First-principles data

According to SCAN+rVV10, RbCsMgBrCl3 in I4mm has a cell volume per atom of 30.4 Å³ per atom.
According to vdW-DF3-opt2, TlNaS (thallium sodium sulfide) in P4/nmm has a cell volume per atom of 25.1 Å³ per atom.
At the r²SCAN level, Y6C3Se2S in C2/m (at 3 gigapascals) shows a cell volume per atom of 19.3 Å³ per atom.
According to GGA-PBEsol, CdTiO3 (cadmium titanium oxide) in Pnma has a cell volume per atom of 10.9 Å³ per atom. Experimentally, CdTiO3 (Pna21) has a volume of 11.03 Å³/atom (diffraction).
According to r²SCAN, the Ni-Pd-Au-Sn compound NiPdAu2Sn8 in I4/mmm has a cell volume per atom of 23.3 Å³ per atom.
At the GFN1-xTB (tight binding) level, ZrMoS4 in Cm (remark: doubtful: it relaxed to a cell whose proportions differ from the given one's by over 8%) shows a cell volume per atom of 19.4 Å³ per atom.
At the revTPSS level, ordered Li0.5Na0.5GaS2 in I-4 shows a cell volume per atom of 21.8 Å³ per atom.
At the r²SCAN level, Sn3Si4C3 in R3m shows a cell volume per atom of 17.9 Å³ per atom.
According to r²SCAN, PbGe2S6 in Fdd2 has a cell volume per atom of 28.5 Å³ per atom.
According to PET-OMat-S (machine-learned potential), the Y-Pd-Mg compound Y3PdMg2 in P4/mmm has a cell volume per atom of 25.3 Å³ per atom.
At the r²SCAN level, Ge2BiGaSe5 in Cm shows a cell volume per atom of 28.0 Å³ per atom.
At the HSE level, SnCs2Cl2I2 in I4/mmm (biaxially strained by +0.8% in the (100) plane) shows a cell volume per atom of 44.5 Å³ per atom.
At the GGA-PBEsol level, LaSrPTe in R3m shows a cell volume per atom of 31.0 Å³ per atom.
At the GGA-PBEsol level, rock-salt ZrN in Fm-3m (+3% uniaxial strain along [111]) shows a cell volume per atom of 11.9 Å³ per atom. Measurements on unstrained ZrN (Fm-3m) find a volume of 11.99 Å³/atom (diffraction).
At the PET-MAD-S 1.6 (machine-learned potential) level, smithsonite (ZnCO3) in R-3c (at 3 gigapascals) shows a cell volume per atom of 9.1 Å³ per atom. Measurements on ZnCO3 (R-3c) at ambient pressure find a volume of 9.39 Å³/atom (diffraction).
According to r²SCAN, Be3ZnSe4 (beryllium zinc selenide) in P-43m (at 10 gigapascals) has a cell volume per atom of 16.7 Å³ per atom.
At the GGA-PBEsol level, Ruddlesden-Popper ZrBa2O4 shows a cell volume per atom of 16.6 Å³ per atom. When ZrBa2O4 (I4/mmm) is measured, the volume is 17.16 Å³/atom (diffraction).
According to GGA-PBEsol, MgYAlPb2 in P3m1 has a cell volume per atom of 26.7 Å³ per atom.
According to r2SCAN+rVV10, Mn2GaB6 in R-3m has a cell volume per atom of 8.7 Å³ per atom.
According to r²SCAN, SnAlSe (tin aluminum selenide) in P4/nmm (remark: doubtful: it relaxed to a cell whose proportions differ from the given one's by over 8%) has a cell volume per atom of 24.5 Å³ per atom.
According to GGA-PBEsol, the Sc-Pd-Ag compound Sc3Pd2Ag in P4/mmm has a cell volume per atom of 18.1 Å³ per atom.
According to DFT-LDA, the Hf-Ir-Ga compound HfIr2Ga in I4/mmm (biaxially strained by -2.4% in the (001) plane) has a cell volume per atom of 14.7 Å³ per atom.
According to r²SCAN, TaNi5 in F-43m has a cell volume per atom of 11.5 Å³ per atom.
According to r2SCAN50, ordered Hg0.2Cd0.8Se0.2Te0.8 in R3m has a cell volume per atom of 33.0 Å³ per atom.